First-principles data

Task: estimate the DFT-r2SCAN result for CaMgSn (Pnma, No. 62).
Answer: atomic volume 26.9 A^3/atom
As measured, it has a volume of 26.68 Å³/atom (diffraction).

Q: What does DFT-HSE06 give for HfTiZn (P4/nmm, No. 129) (remark: doubtful: it relaxed to a cell whose proportions differ from the given one's by over 8%)?
A: The atomic volume is 18.4 A^3/atom.

Q: What does DFT-PBEsol give for Ba₃Ga₄O₉ (R3̄m, No. 166)?
A: The E_form is -2.22 eV/atom.

Q: What does r2SCAN+SOC give for BaPtSi₂Sn (I4mm, No. 107)?
A: The E_form is -0.62 eV/atom.

Q: What does PBEsol+SOC give for Fr₂H₃Rb (I4/mmm, No. 139)?
A: The electron band mass is 0.42 m0.

Q: What does LAK give for Al₂MnPb (I4/mmm, No. 139)?
A: The net magnetization is 0.94 μ_B/atom.

Q: What does DFT-HSE06 give for As₄Be₂GeSn (I4̄, No. 82) ((001) biaxial strain, ε = +1%)?
A: The theoretical lowest direct bandgap is 1.597 eV, the strain energy is 1.775 meV atom⁻¹ and the average in-plane stress (σ_xx + σ_yy)/2 (tensile > 0) is 1.344 GPa.

Task: estimate the DFT-r2SCAN result for Li2RaPbSe4 (I-42m) (on the lattice of Li2RaGeSe4) (remark: doubtful).
Answer: static dielectric constant κ 10.5

Q: What does DFT-PBEsol give for AuLa₂Si₂Zn (P6̄m2, No. 187) (remark: doubtful: two programs disagree under PBEsol)?
A: The ħω_p,c is 1.256 eV.

Task: estimate the revTPSS result for Sr2Au2GeSi (P4mm) (on the lattice of Sr2Rh2GeSi).
Answer: theoretical electronic band gap 0.00 eV

Q: What does PET-MAD-S 1.6 (machine-learned potential) give for LiNbO3-type O₃SnZn (R3c, No. 161)?
A: The atomic volume is 11.3 A^3/atom.

Task: estimate the PET-MAD-S 1.6 (machine-learned potential) result for As₂Ga₅PSb₂ (R3m, No. 160).
Answer: elastic constant C44 33.55 GPa, Poisson's ratio (Hill) 0.243, hardness (Vickers, empirical estimate) 5.563 GPa, speed of sound (longitudinal, polycrystalline) 4.566 km s⁻¹, isotropic aggregate V_S 2.661 km s⁻¹ and Debye temperature from elastic constants 301.9 K

Task: estimate the WC result for ClFHgTl₂ (I4̄m2, No. 119) (remark: doubtful: it includes the strain energy of another functional's geometry).
Answer: energy relative to the composition-weighted average of HgTl₂F₂ and HgTl₂Cl₂ in their I4/mmm forms 90.56 meV atom⁻¹

Task: estimate the DD-r2SCANH result for AlN (P42/mnm).
Answer: theoretical lowest direct bandgap 6.161 eV
Experiment gives AlN (F-43m) a smallest direct gap of 5.93 eV (film, spectroscopic ellipsometry).

Task: estimate the MS-B86bl result for N₃Y₂Zr (P3̄m1, No. 164) (P = 16 GPa).
Answer: atomic volume 12.7 A^3/atom

Q: What does HISS give for ZrRhAl2 (P4/mmm)?
A: The theoretical electronic band gap is 0.00 eV.